Simulation summary

Ga3As2Sb (P3m1, No. 156), +2% biaxial strain in the (0001) plane by PBE => cell volume per atom 26.6 Å^3/atom
Nb3Mo3C2N4 (P-3m1) by PET-MAD-S 1.6 (machine-learned potential) => cell volume per atom 10.7 Å^3/atom
Al4CoRhMo2 (R-3m, No. 166), at 12 GPa by CHGNet 0.3.0 (machine-learned potential) => cell volume per atom 13.2 Å^3/atom
NiPdPtFe (Pmm2, No. 25), +1.2% biaxial strain in the (001) plane by MACE-MPA-0 (machine-learned potential) => cell volume per atom 13.9 Å^3/atom
Ti2ScKO6 (P4/mmm, No. 123) by MACE-MPA-0 (machine-learned potential) => cell volume per atom 11.6 Å^3/atom
westerveldite (FeAs), -3% biaxial strain in the (001) plane by PET-OMat-S (machine-learned potential) => cell volume per atom 12.9 Å^3/atom; vs measured: unstrained FeAs (Pnma): volume 13.81 Å³/atom (diffraction)
PtMnAs (P42/mmc, No. 131) by r2SCAN => cell volume per atom 18.2 Å^3/atom
CsGeFI2 (P4/mmm) by PBEsol => cell volume per atom 32.3 Å^3/atom
In3PAsSb (Cm, No. 8), +2.4% biaxial strain in the (100) plane by RPBE+D3 => cell volume per atom 31.3 Å^3/atom
Fe2Li2PAs (P4mm, No. 99), +2% biaxial strain in the (110) plane by PBEsol => cell volume per atom 14.1 Å^3/atom
Co4Mn3 (R-3m, No. 166) by MEAM (force field) => cell volume per atom 11.4 Å^3/atom
ZnSn2Pb3S6 (P4mm, No. 99) by PBEsol => cell volume per atom 23.8 Å^3/atom